We ran r²SCAN on Sr5Tl3 in I4/mcm and found that its bulk modulus is 23 GPa.

When tetragonal HfO2 is calculated with r2SCAN+rVV10, the volume is 11 Å³ per atom. Measurements on HfO2 (P21/c) find a volume of 11.53 Å³/atom (diffraction).